{"compound": "kesterite Ag2ZnSiS4", "method": "r2SCAN meta-GGA", "lowest optical-branch frequency at the BZ center (negative for an imaginary mode) [cm⁻¹]": 32.15, "lattice thermal conductivity at 300 K, averaged over x, y and z [W/(m K)]": 0.823, "basal-plane (⊥ c) lattice thermal conductivity at T = 300 K [W/(m K)]": 0.866, "c-axis component of the lattice thermal conductivity tensor at 300 K [W/(m K)]": 0.737, "mean phonon thermal conductivity κ_ph at 300 K, excluding phonon-isotope scattering [W/(m K)]": 0.828}
{"compound": "tetragonal SnPbSi6", "space_group": "P-42m, no. 111", "method": "r2SCAN meta-GGA", "V/N [Å³ per atom]": 23.8}
{"compound": "monoclinic NaGaAs", "space_group": "C2/m, no. 12", "system": "at 3 GPa", "method": "HSE06 hybrid DFT", "theoretical electronic band gap [eV]": 0.85}
{"compound": "rhombohedral Ag2HfI6", "space_group": "R-3, no. 148", "method": "PET-OMat-S+D3(BJ) (machine-learned potential)", "V/N [Å³ per atom]": 33.9}
{"compound": "BaRh3Sn2", "space_group": "P6/mmm", "method": "SevenNet-0 (machine-learned potential)", "remark": "without LO-TO splitting", "highest Γ-point phonon frequency [cm⁻¹]": 199}
{"compound": "Co4AlIn2Ge", "space_group": "Pmmm", "system": "+1.5% biaxial strain in the (001) plane", "method": "r2SCAN+rVV10", "V/N [Å³ per atom]": 13.5}
{"compound": "trigonal GeZr4S3Se7", "space_group": "P3m1, no. 156", "method": "SevenNet-l3i5+D3(BJ) (machine-learned potential)", "bulk modulus [GPa]": 35}
{"compound": "rhombohedral BeMg4S3Te2", "space_group": "R3m, no. 160", "method": "DFT (PBEsol)", "theoretical electronic band gap [eV]": 1.03}
{"compound": "BaMgAg", "space_group": "I4/mmm", "method": "DFT (PBEsol)", "(ρλ)_ab [10⁻¹⁶ Ω m²]": 15.73, "out-of-plane (c-axis) ρλ product [10⁻¹⁶ Ω m²]": 43.01, "Poisson's ratio (Hill)": 0.320, "polycrystalline longitudinal sound velocity [km s⁻¹]": 2.820, "transverse sound velocity v_t of the polycrystalline aggregate [km s⁻¹]": 1.452, "Θ_D (elastic) [K]": 155.4}
{"compound": "hexagonal Sr3ZnGa3Si2", "space_group": "P-62m, no. 189", "method": "DFT-LDA", "electronic DOS in a window of about ±0.2 eV centered on the Fermi energy [states/eV per atom]": 0.358}
{"compound": "hexagonal LaN", "space_group": "P6_3/mmc, no. 194", "method": "DFT (PBEsol)", "V/N [Å³ per atom]": 17.9, "experimental value": "LaN (Fm-3m): volume = 18.30 Å³/atom (diffraction)"}
{"compound": "orthorhombic CoRh3Fe2Ga2", "space_group": "Fmmm, no. 69", "method": "DFT (PBEsol)", "V/N [Å³ per atom]": 12.8}